delta-hafnium nitride, under biaxial strain of +2% in the (111) plane | r2SCAN | cell length a 4.562 Å | density 13.48 g/cm3 | average nearest-neighbor distance 2.281 Å | shortest center-to-vertex distance in the Hf coordination polyhedron 2.281 Å | distance from Hf to its farthest first-shell neighbor 2.281 Å | out-of-plane strain normal to (111) -1.604 %; vs measured: unstrained HfN (B1 (NaCl), Fm-3m): a = 4.524 Å; unstrained HfN (Fm-3m): density = 14 g/cm³ (theoretical density)
Ti2W (P-3m1) | r2SCAN | cell length a 4.486 Å | lattice parameter c 2.804 Å | density 9.500 g/cm3 | average nearest-neighbor distance 2.719 Å
HfMg5 (P2/m) | r2SCAN (remark: doubtful: a label or description may not fit the structure that was computed) | cell length a 4.534 Å | lattice parameter b 4.598 Å | lattice parameter c 6.699 Å
TaWV2S8 (Pmm2), under biaxial strain of +1.6% in the (010) plane | r2SCAN+D3(BJ) | cell length a 3.267 Å | lattice parameter b 12.08 Å | lattice parameter c 5.664 Å | density 5.370 g/cm3 | average nearest-neighbor distance 2.399 Å | shortest center-to-vertex distance in the V coordination polyhedron 2.373 Å
ordered Ge0.25Si0.75 (P-4m2), under biaxial strain of +0.75% in the (001) plane | r2SCAN | cell length a 3.913 Å | lattice parameter c 5.456 Å | density 3.119 g/cm3 | average nearest-neighbor distance 2.377 Å | shortest center-to-vertex distance in the Si coordination polyhedron 2.369 Å | distance from Si to its farthest first-shell neighbor 2.401 Å
strontium carbide-II | HSE06 | cell length a 7.055 Å | lattice parameter b 4.463 Å | lattice parameter c 7.712 Å | density 3.199 g/cm3 | average nearest-neighbor distance 1.751 Å | interaxial angle β in the conventional cell 107.3 degrees; vs measured: a = 7.045, b = 4.468, c = 7.684 Å (powder X-ray diffraction, on the paper's own axes); SrC2 (tetragonal, I4/mmm): density = 3.2 g/cm³
RbCaH2F (P4/mmm) | HSE06 | cell length a 4.524 Å | lattice parameter c 4.471 Å | density 2.660 g/cm3 | average nearest-neighbor distance 2.435 Å
WAl5 (R32), +2.4% uniaxial strain along [1-100] | r2SCAN | cell length a 4.974 Å | lattice parameter c 13.06 Å | density 5.759 g/cm3 | average nearest-neighbor distance 2.710 Å | shortest center-to-vertex distance in the W coordination polyhedron 2.709 Å | distance from W to its farthest first-shell neighbor 2.897 Å; vs measured: unstrained WAl5 (δ, hexagonal, P63): density = 5.71 g/cm³ (X-ray)
tin dioxide (SnO2) (Pbca) | HSE06 | cell length a 5.070 Å | lattice parameter b 9.983 Å | lattice parameter c 5.144 Å | density 7.690 g/cm3 | average nearest-neighbor distance 2.066 Å | shortest center-to-vertex distance in the O coordination polyhedron 2.032 Å; vs measured: SnO2 (cassiterite, P42/mnm): density = 6.95 g/cm³ (single crystal)
SnSi7 (P-4m2), -1.2% biaxial strain in the (001) plane | r2SCAN | cell length a 3.892 Å | lattice parameter c 11.29 Å | density 3.061 g/cm3 | average nearest-neighbor distance 2.382 Å | shortest center-to-vertex distance in the Si coordination polyhedron 2.355 Å | distance from Si to its farthest first-shell neighbor 2.534 Å
BeTe (R-3m) | HSE06+D3 | cell length a 6.792 Å | lattice parameter b 3.922 Å | lattice parameter c 7.370 Å | density 4.856 g/cm3 | average nearest-neighbor distance 2.437 Å | mean nearest-neighbour (NN) distance of tellurium for a coordination number of 4 2.453 Å; vs measured: BeTe (zincblende, F-43m): density = 5.09 g/cm³ (calculated (X-ray) density)
Cu2CdSnS2Se2 (C2) | r2SCAN | cell length a 12.51 Å | lattice parameter b 5.707 Å | lattice parameter c 5.722 Å | density 5.281 g/cm3 | average nearest-neighbor distance 2.381 Å | interaxial angle β in the conventional cell 116.7 degrees
NaLiZrSe3 (C2/m), +1.6% biaxial strain in the (001) plane | HSE06 | cell length a 6.969 Å | lattice parameter b 11.86 Å | lattice parameter c 7.013 Å | density 4.326 g/cm3 | average nearest-neighbor distance 2.745 Å | shortest center-to-vertex distance in the Se coordination polyhedron 2.693 Å
In2AlP2As (P3m1), under biaxial strain of -3% in the (0001) plane | r2SCAN | cell length a 3.998 Å | lattice parameter c 10.26 Å | density 4.601 g/cm3 | average nearest-neighbor distance 2.442 Å | shortest center-to-vertex distance in the In coordination polyhedron 2.500 Å | distance from In to its farthest first-shell neighbor 2.633 Å
SrHfV2O8 (P-3m1) | HSE06 | cell length a 5.600 Å | lattice parameter c 6.906 Å | density 4.392 g/cm3 | average nearest-neighbor distance 1.794 Å
Ti6In2O (P-3m1) | r2SCAN | cell length a 5.916 Å | lattice parameter c 4.787 Å | density 6.098 g/cm3 | average nearest-neighbor distance 2.294 Å